Simulation summary

Compound & Space group & System & lab value & Functional & Remark & Result \\
\hline
antiperovskite Na$_3$OCl & - & +2% (001) biaxial strain & - & LDA & - & lowest optical phonon frequency at Γ (imaginary shown as negative) 65.30 1/cm; average high-frequency dielectric constant 2.976; directionally averaged long-wavelength refractive index 1.725; birefringence (n$_e$ − n$_o$) -0.006 \\
rhombohedral ZnSiSb$_2$ & R3m, no. 160 & - & - & PET-OMat-S (machine-learned potential) & - & B$_0$ 45 GPa \\
HfZrSe$_2$Te$_2$ & - & 2D slab & - & r²SCAN & - & IP 4.94 eV \\
CrPS4 & C2/m & - & ordered moment = 2.8 μB (for Cr, give or take 0.1, at 3 K, by neutron diffraction, on a powder) & HSE06 & - & max. atomic spin moment m$_s$ 2.841 μB \\
trigonal Zr$_4$Sn$_2$CN & P$\bar{3}$m1, no. 164 & - & - & PBE & - & D(E) averaged from about 0.2 eV below to about 0.2 eV above E$_F$ 0.406 states/eV per atom \\
rhombohedral Ga$_5$Al$_2$N$_7$ & R$\bar{3}$m, no. 166 & - & - & RPBE & doubtful: it includes the strain energy of another functional's geometry & formation energy from the elements -0.33 eV atom⁻¹ \\
hexagonal SrMg$_4$Hf & P$\bar{6}$m2, no. 187 & - & - & SevenNet-l3i5 (machine-learned potential) & - & volume 26.3 A^3/atom \\
hexagonal SrGa$_2$ & P6/mmm, no. 191 & uniaxially strained by -4.5% along [1$\bar{1}$00] & - & PBEsol & - & calculated band gap E$_g$ 0.00 eV \\
cubic LiRuCd$_2$ & Fm$\bar{3}$m, no. 225 & at the lattice parameters of LiRuGa$_2$ & - & PBE & - & mean distance to the closest neighbouring atom 2.627 Å; average distance from the Cd site to its 8 nearest neighbors 2.627 Å \\
tetragonal Li$_2$CdNb$_2$O$_7$ & I4/mmm, no. 139 & - & - & MACE-MPA-0 (machine-learned potential) & - & lowest optical phonon frequency at Γ (imaginary shown as negative) -117.0 1/cm \\
trigonal TiSiC$_2$ & P3m1, no. 156 & - & - & WC & doubtful & electron effective mass m* 0.90 m0 \\
β′-TaRu & - & +1% (110) biaxial strain & unstrained TaRu (P4/mmm): volume = 15.37 Å³/atom (diffraction) & revTPSS & - & volume 15.7 A^3/atom \\
orthorhombic Co$_5$NiSi$_3$ & Amm2, no. 38 & - & - & MACE-MPA-0 (machine-learned potential) & - & B$_0$ 206 GPa \\
monoclinic HfTaSe$_4$ & C2/m, no. 12 & -2% (001) biaxial strain & - & PBE+D3(BJ) & - & D(E) averaged from about 0.2 eV below to about 0.2 eV above E$_F$ 0.347 states/eV per atom; strain-induced change in total energy 5.574 meV/atom; mean in-plane stress (negative in compression) -2.072 GPa \\
B2 RuTi & - & - & volume = 14.42 Å³/atom (diffraction) & PET-OMat-S (machine-learned potential) & - & volume 14.6 A^3/atom \\
rhombohedral Al$_2$AsSb & R3m, no. 160 & +1.6% (0001) biaxial strain & - & PBE+D3 & - & electron effective mass m* 0.08 m0 \\
hexagonal NaNbS$_2$ & P6$_3$/mmc, no. 194 & +3% (11$\bar{2}$0) biaxial strain & - & PBEsol & - & relative change in the (11$\bar{2}$0) interplanar spacing -1.328 % \\
tetragonal HfZrO$_4$ & I4$_1$/a, no. 88 & applied [110]–[001] shear of +1.5% & - & PBE & - & mean distance to the closest neighbouring atom 2.065 Å; minimum first-shell distance around Hf 2.089 Å; maximum distance from Hf to its first-shell neighbors 2.096 Å \\
face-centered cubic W & - & - & W (Im-3m): volume = 15.85 Å³/atom (diffraction) & WC & - & volume 16.1 A^3/atom \\
monoclinic In$_2$B$_2$N$_3$As & Cm, no. 8 & 7.5 GPa & - & PET-MAD-S 1.6 (machine-learned potential) & - & volume 12.1 A^3/atom \\
cubic LaSnAlTiO$_6$ & F$\bar{4}$3m, no. 216 & uniaxially strained by -1% along [111] & - & SCAN & - & electron effective mass m* 1.33 m0 \\
rock salt MgO & - & - & band gap = 7.8 eV (direct) & GW (G₀W₀@PBE) & - & calculated band gap E$_g$ 6.90 eV \\
KRbAu2O4 & Amm2 & -3% biaxial strain in the (001) plane, other dimensions held & - & PBEsol & - & strain-induced change in total energy 14.57 meV/atom; mean in-plane stress (negative in compression) -3.663 GPa \\
tetragonal Cu$_2$Mn$_2$AsPb & P4mm, no. 99 & - & - & SevenNet-l3i5 (machine-learned potential) & - & B$_0$ 71 GPa \\